Computed values

Compound; Space group; experimental value; Method; Remark; top zone-centre optical mode [cm⁻¹]
ilmenite-type MnTiO₃; -; highest zone-centre phonon = 684 cm⁻¹ (ilmenite, ceramic, 300 K, Raman spectroscopy); MS2; without LO-TO splitting; 654
1T-ZrS2; P-3m1; highest zone-centre phonon = 332.7 cm⁻¹ (1T trigonal (phase I), powder, Raman scattering); RPBE; "it relaxed far from the starting structure; without LO-TO splitting"; 317
zero-dimensional perovskite Cs₄PbBr₆; No. 167; Cs4PbBr6 (R-3c): highest zone-centre phonon = 126 cm⁻¹ (film, Raman spectroscopy); SCAN; without LO-TO splitting; 123
monoclinic Cu₂SnS₃; No. 9; -; optB86b-vdW; without LO-TO splitting; 337
NdGaO3; Pnma; -; RPBE; without LO-TO splitting; 607
rock salt EuTe; No. 225; EuTe (Fm-3m): highest zone-centre phonon = 110 cm⁻¹ (at 5 K, by far-infrared transmission, on a film); r²SCANh; without LO-TO splitting; 105
ε-FeSi; No. 198; highest zone-centre phonon = 436 cm⁻¹ (cubic B20, Raman scattering); rVV10; without LO-TO splitting; 464
cubic GaN; -; highest zone-centre phonon = 552 cm⁻¹; PET-OMAD, harmonic, on a structure that the potential relaxed and DFT didn't; without LO-TO splitting; 531
V₂AlC MAX phase; -; -; rVV10; without LO-TO splitting; 679
spinel Co₃O₄; -; highest zone-centre phonon = 688 cm⁻¹ (cubic spinel, powder, Raman spectroscopy); DFT (LDA); without LO-TO splitting; 658
AlTi₄N₃ MAX phase; -; highest zone-centre phonon = 592 cm⁻¹ (300 K, Raman scattering); revTPSS; without LO-TO splitting; 614
monoclinic Na₂Ti₃O₇; No. 11; -; PBE0; without LO-TO splitting; 936
zinc-blende InAs; F-43m; highest zone-centre phonon = 221.8 cm⁻¹ (polycrystal, 295 K, micro-Raman); HSEsol; without LO-TO splitting; 219
delafossite LaCuO₂; No. 166; highest zone-centre phonon = 652 cm⁻¹ (3-layer polytype, powder, Raman); r²SCAN+D4; without LO-TO splitting; 656
MgO; -; highest zone-centre phonon = 396 cm⁻¹ (rocksalt, single crystal, 300 K, infrared spectroscopic ellipsometry); revPBE+D3; without LO-TO splitting; 409
rock salt PbTe; No. 225; highest zone-centre phonon = 25.81 cm⁻¹ (rocksalt, single crystal, 100 K, inelastic neutron scattering); RPBE; "negative for an imaginary frequency, though too near zero to be told from a real one; without LO-TO splitting"; -19